{"formula": "SrNbPO2", "sg": "P4/mmm", "xc": "MS-PBEl", "calculated Eg [eV]": 0.00}
{"formula": "CrMnAs2", "sg": "Pmn21", "case": "+1% biaxial strain in the (100) plane, other dimensions held", "xc": "HSEsol", "remark": "doubtful: it relaxed to a cell whose proportions differ from the given one's by over 8%", "calculated Eg [eV]": 0.00}
{"formula": "Hf3SSe3Te2", "sg": "P3m1", "xc": "r2SCAN-L", "calculated Eg [eV]": 0.00}
{"formula": "Hf2SnO", "sg": "Fdd2", "xc": "r²SCAN", "calculated Eg [eV]": 0.00}
{"formula": "BaMg2AsBi", "sg": "P3m1", "xc": "HSE", "calculated Eg [eV]": 1.12}
{"formula": "Cd2ZnSSe2", "sg": "Cmc21", "case": "-1.2% [100] uniaxial strain", "xc": "HSE", "calculated Eg [eV]": 1.96}
{"formula": "Mn3FeHg2Al2", "sg": "Fmmm", "case": "in the unit cell of Mn3FeZn2Al2", "xc": "r²SCAN", "calculated Eg [eV]": 0.00}
{"formula": "Ba3OS2", "sg": "P-3m1", "case": "P3m1 ordering, 33% unlike pairs", "xc": "LDA", "calculated Eg [eV]": 1.91}
{"formula": "palmierite-type Sr3V2O8", "case": "+1.5% isotropic strain within the (0001) plane", "lab value": "unstrained Sr3V2O8 (R-3m): band gap 3.45 eV (powder, 295 K, UV-visible diffuse reflectance)", "xc": "r2SCAN-L", "calculated Eg [eV]": 3.82}
{"formula": "dolomite (CaMgC2O6)", "case": "+1.6% [11-20] uniaxial strain", "xc": "GGA-PBEsol", "calculated Eg [eV]": 5.07}
{"formula": "ordered Sc3Cu2Al0.5In0.5", "sg": "Pmmm", "xc": "r²SCAN", "calculated Eg [eV]": 0.00}
{"formula": "HfRh2Cu", "sg": "P4/mmm", "xc": "GGA-PBEsol", "calculated Eg [eV]": 0.00}
{"formula": "SiS3", "sg": "P21/m", "case": "at 1.5 GPa", "xc": "r²SCAN", "calculated Eg [eV]": 0.00}
{"formula": "Pb2CdS3", "sg": "I4/mmm", "xc": "LDA", "calculated Eg [eV]": 0.00}
{"formula": "Mo7Ru", "sg": "Im-3m", "case": "in the unit cell of V7Ru", "xc": "HSE", "calculated Eg [eV]": 0.00}
{"formula": "Ga4BPAs4", "sg": "Imm2", "xc": "PBE0", "calculated Eg [eV]": 1.62}
{"formula": "ordered Ga0.5In1.5NSb", "sg": "Pm", "xc": "sX-LDA", "calculated Eg [eV]": 0.00}
{"formula": "HgScAu", "sg": "Cmcm", "xc": "HISS", "calculated Eg [eV]": 0.00}
{"formula": "InB5P3Sb3", "sg": "P3m1", "xc": "HSE", "calculated Eg [eV]": 0.00}
{"formula": "SrCoCu4", "sg": "P-6m2", "xc": "vdW-DF-cx", "calculated Eg [eV]": 0.00}
{"formula": "ordered In4BiAs0.5P1.5", "sg": "Pm", "xc": "LDA", "calculated Eg [eV]": 0.00}
{"formula": "ordered K0.5Li0.5Sn2Cl5", "sg": "I422", "xc": "GGA-PBEsol", "calculated Eg [eV]": 2.73}
{"formula": "TaRhCoPt", "sg": "Pmmm", "xc": "r2SCAN-L", "calculated Eg [eV]": 0.00}
{"formula": "Ta7Mo", "sg": "I4/mmm", "xc": "LAK", "calculated Eg [eV]": 0.00}